Calculated properties

HfNbN2 in P-6m2, no. 187, 5 GPa
functional: DFT (PBE)
average volume per atom: 11 Å³ per atom

TiMo in Cmmm, +2.25% shear strain between [100] and [010]
functional: PET-OMAD-S (machine-learned potential)
E_strain: 0.768 meV/atom
shearing stress (τ): 0.737 GPa

ordered Ba0.5Ca0.5F2 in R-3m, no. 166, (11-20) in-plane biaxial strain of +0.75%
functional: DFT (LDA)
computed VBM–CBM gap: 6.2 eV

ordered Hf0.25Ti0.75C in C2/m, no. 12
functional: DFT (PBE)
near-Fermi-level density of states (DOS, window half-width ≈ 0.2 eV): 0.148 states/eV per atom

tetragonal bismuth ferrite
functional: rev-vdW-DF2
average volume per atom: 13 Å³ per atom
experimental value: BiFeO3 (R3c): volume 12.48 Å³/atom (diffraction)

ordered SnS0.5Se0.5 in R-3m, no. 166, (11-20) in-plane biaxial strain of -1.5%
functional: DFT (PBE)
E_strain: 4.044 meV/atom
direction-averaged in-plane stress σ_ip (positive for tension): -1.496 GPa

Ni6Ge2P in P-62m
functional: WC
near-Fermi-level density of states (DOS, window half-width ≈ 0.2 eV): 0.226 states/eV per atom

ordered InTe0.5Se0.5, freestanding sheet, ε_yy = +2%, other strain components zero, y in-plane and ⊥ shortest lattice vector
functional: DFT (r2SCAN)
remark: doubtful
IP: 5.7 eV

MnFe2Co in R-3m, no. 166, uniaxially strained by +2% along [11-20], zero transverse strain
functional: DFT (PBE)
remark: doubtful
near-Fermi-level density of states (DOS, window half-width ≈ 0.2 eV): 1.331 states/eV per atom
average band velocity magnitude at E_F: 2.775 10⁵ m/s
spin polarisation in the vicinity of the Fermi level: -14.79 %
maximum local spin moment: 1.969 Bohr magnetons
E_strain: 3.589 meV/atom
longitudinal stress in uniaxial tension (+) or compression (−): 5.136 GPa

Mg2MnCo in P63cm
functional: DFT (PBE)
magnetic moment per atom: 1.0 μB per atom

Sc2PBr2Cl in Pmmm, no. 47, (010) in-plane biaxial strain of +2%
functional: PET-OMat-S (machine-learned potential)
E_strain: 9.057 meV/atom
direction-averaged in-plane stress σ_ip (positive for tension): 2.798 GPa

wurtzite aluminum nitride in P63mc, no. 186
functional: r²SCAN+D3(BJ)
remark: without LO-TO splitting
highest optical phonon frequency at Γ: 747 cm-1
experimental value: AlN (F-43m): highest zone-centre phonon 646 cm⁻¹ (film, infrared spectroscopic ellipsometry)

TiMoRhCo in Pmmm, no. 47, 7.5 GPa
functional: DFT (PBE)
near-Fermi-level density of states (DOS, window half-width ≈ 0.2 eV): 1.096 states/eV per atom
average band velocity magnitude at E_F: 3.839 10⁵ m/s

KLaZrNbO6 in F-43m, no. 216
functional: SCAN
near-Fermi-level density of states (DOS, window half-width ≈ 0.2 eV): 0.249 states/eV per atom

Y3Au3Sb4 in I-43d, no. 220, (001) in-plane biaxial strain of +2.4%
functional: r²SCAN+rVV10
computed VBM–CBM gap: 0.7 eV

Rb4MgNi3F12 in Cmmm, no. 65
functional: PBE+U
maximum local spin moment: 1.850 Bohr magnetons

ordered Ba0.5Sr0.5ZrO3 in Fm-3m, no. 225
functional: DFT (PBE)
electron effective mass m*: 0.51 mₑ

ordered PtS0.5Se0.5Te in P3m1, no. 156
functional: rSCAN
near-Fermi-level density of states (DOS, window half-width ≈ 0.2 eV): 0.262 states/eV per atom

ordered PbSe0.5Te0.5 in R3m, no. 160
functional: DFT (PBE)
average volume per atom: 43 Å³ per atom

CuGaSTe in I212121, -0.8% biaxial strain in the (010) plane
functional: DFT (PBE)
remark: doubtful: the gap is so narrow that the bands may be inverted
electron effective mass m*: 0.05 mₑ

FeCo2Pd in P4mm, no. 99
functional: TPSS
near-Fermi-level density of states (DOS, window half-width ≈ 0.2 eV): 0.825 states/eV per atom
average band velocity magnitude at E_F: 3.496 10⁵ m/s
spin polarisation in the vicinity of the Fermi level: -61.90 %
maximum local spin moment: 2.828 Bohr magnetons

SnGeSb2Te5 in R3m, no. 160, (0001) in-plane biaxial strain of -2.4%
functional: r²SCAN+rVV10
average volume per atom: 31 Å³ per atom

wurtzite silicon carbide
functional: PET-OMat-S (machine-learned potential)
isotropic shear modulus μ (Hill approximation): 187.2 GPa
VRH-averaged elastic modulus E: 432.6 GPa
second-order elastic constant C11: 489.9 GPa
second-order elastic constant C12: 101.3 GPa
second-order elastic constant C13: 39.83 GPa
second-order elastic constant C33: 541.1 GPa
experimental value: SiC (phase not stated): shear modulus 187 GPa (ceramic); SiC (α, P63mc): Young's modulus 466 GPa (ceramic, sintered, Hexoloy)

4H-GeC in P63mc, -2% biaxial strain in the (0001) plane
functional: DFT (r2SCAN)
out-of-plane strain normal to (0001): 0.429 %

InScO3 in R3c, no. 161
functional: SevenNet-0 (machine-learned potential)
remark: without LO-TO splitting
highest optical phonon frequency at Γ: 599 cm-1

WSSe, freestanding sheet
functional: DFT (r2SCAN)
remark: doubtful
E_vac − E_CBM: 3.3 eV

NiCu in Cmmm, no. 65, 12 GPa
functional: DFT (PBE)
lattice constant a: 2.577 Å
b lattice parameter: 4.069 Å
unit-cell edge length c: 4.083 Å
volumetric mass density: 9.483 g cm⁻³
mean nearest-neighbour distance: 2.408 Å
shortest bond length from Ni to its first coordination sphere: 2.408 Å

TmEuPd2Ge4 in Immm, no. 71
functional: PBE+U
remark: 4f levels left out
computed band gap on the k-point mesh, which may exceed the true gap (0 if below 0.1 eV): 0.00 eV

PdNi in R-3m
functional: AM05
near-Fermi-level density of states (DOS, window half-width ≈ 0.2 eV): 1.609 states/eV per atom
average band velocity magnitude at E_F: 2.922 10⁵ m/s
spin polarisation in the vicinity of the Fermi level: -77.46 %
maximum local spin moment: 0.836 Bohr magnetons

ordered Cd0.5Hg0.5S0.5Se0.5 in P3m1, no. 156, (0001) in-plane biaxial strain of -1%
functional: Stillinger-Weber (force field)
average volume per atom: 26 Å³ per atom

rock-salt copper(I) chloride
functional: DFT (PBEsol)
computed VBM–CBM gap: 0.0 eV
experimental value: CuCl (F-43m): band gap 3.5 eV (direct)

iron phosphorus trisulfide in C2/m, no. 12
functional: rVV10
remark: not the ground state
magnetic moment per atom: 0.0 μB per atom